With PBEsol, we obtain for Sc2NbVAl4Sb4 (space group C222) a volume of 19.0 Å³ per atom.

Calculations on LaRu2P2 (space group I4/mmm) with PET-OMat-S (machine-learned potential) yield a volume of 17.8 Å³ per atom.

Calculations on TiSnF8 (space group Cmmm) with PBE+D3(BJ) yield a volume of 13.2 Å³ per atom.

Calculations on Li2TaNbO6 (space group R3) with SevenNet-l3i5 (machine-learned potential) yield a volume of 11.0 Å³ per atom.

With MACE-MPA-0 (machine-learned potential), we obtain for Sn2GeSi (space group R3m) a volume of 27.8 Å³ per atom.

In the lab, CaBi2 (Cmcm) shows a volume of 30.82 Å³/atom (diffraction). Calculations on CaBi2 (space group Cmcm) with PBEsol yield a volume of 29.9 Å³ per atom.

Calculations on L12 AuPd3 (space group Pm-3m) with PET-OMat-S (machine-learned potential) yield a volume of 15.9 Å³ per atom.

Experiment gives InGaO3 (P63/mmc) a volume of 11.42 Å³/atom (diffraction). With MACE-MPA-0+D3(BJ) (machine-learned potential), we obtain for InGaO3 (space group R3) a volume of 11.7 Å³ per atom.

As measured, BP (F-43m) has a volume of 11.68 Å³/atom (diffraction). With SCAN, we obtain for zinc blende boron phosphide (space group F-43m) a volume of 11.6 Å³ per atom.

With PBEsol, we obtain for GaAlN2 (space group R-3m) a volume of 8.8 Å³ per atom.

Calculations on Ta3W5 (space group Pmmm) with optB88-vdW yield a volume of 16.8 Å³ per atom.

Calculations on Zr4Co4BiSb3 (space group P-43m) with PBEsol yield a volume of 18.5 Å³ per atom.

Calculations on FePdSi2 (space group P21) with PBE yield a volume of 12.5 Å³ per atom.

Calculations on Hg4Te3Se (space group P-43m) with Stillinger-Weber (force field) yield a volume of 32.2 Å³ per atom.

With r2SCAN+rVV10, we obtain for Hf2Cd (space group I4/mmm) a volume of 21.3 Å³ per atom.

Calculations on Zn2Cd2S3Se (space group Amm2) with PBE+D3 yield a volume of 23.2 Å³ per atom.

Experiment gives GeHfO4 (I41/a) a volume of 10.34 Å³/atom (diffraction). With MACE-MPA-0+D3(BJ) (machine-learned potential), we obtain for GeHfO4 (space group P63mc) a volume of 25.4 Å³ per atom.

Calculations on Al4TeSeS2 (space group Pm) with SevenNet-l3i5 (machine-learned potential) yield a volume of 26.6 Å³ per atom.

With PET-OMat-S (machine-learned potential), we obtain for Ta2NbC3 (space group Fmmm) a volume of 11.3 Å³ per atom.

Calculations on FeMo2 (space group P-3m1) with EAM (force field) yield a volume of 14.4 Å³ per atom.

With PET-OMat-S (machine-learned potential), we obtain for Ta8NbWC10 (space group P2/m) a volume of 11.2 Å³ per atom.

Calculations on Zn4SSe2Te (space group P3m1) with PET-MAD-S 1.6 (machine-learned potential) yield a volume of 23.4 Å³ per atom.

When InN (P63mc) is measured, the volume is 15.39 Å³/atom (diffraction). Calculations on B1 indium nitride with PBEsol yield a volume of 12.6 Å³ per atom.

With PBE, we obtain for Mg4Sn3SiN8 (space group P3m1) a volume of 13.5 Å³ per atom.

In experiments on CsI3 (Pnma), the volume is 47.45 Å³/atom (diffraction). Calculations on cesium triiodide (space group Pnma) with PET-OMat-S (machine-learned potential) yield a volume of 53.8 Å³ per atom.

Calculations on NbW2CN2 (space group C2) with PBEsol yield a volume of 10.3 Å³ per atom.

Measurements on TiFe2Sn (Fm-3m) find a volume of 13.96 Å³/atom (diffraction). With PBEsol, we obtain for full-Heusler TiFe2Sn a volume of 13.2 Å³ per atom.

With vdW-DF-cx, we obtain for Bi2O2BrCl (space group Imma) a volume of 19.5 Å³ per atom.

Calculations on Hf5ZrAlGaN2 (space group Cm) with PBEsol yield a volume of 16.3 Å³ per atom.

Experimentally, TiO2 (P42/mnm) has a volume of 10.38 Å³/atom (diffraction). Calculations on titanium dioxide(B) (space group C2/m) with Buckingham (force field) yield a volume of 11.9 Å³ per atom.

Calculations on In4P2AsSb (space group P1) with PET-OMat-S (machine-learned potential) yield a volume of 29.6 Å³ per atom.

With PET-OMat-S (machine-learned potential), we obtain for Hf3Ru3BiP2 (space group P-6) a volume of 16.9 Å³ per atom.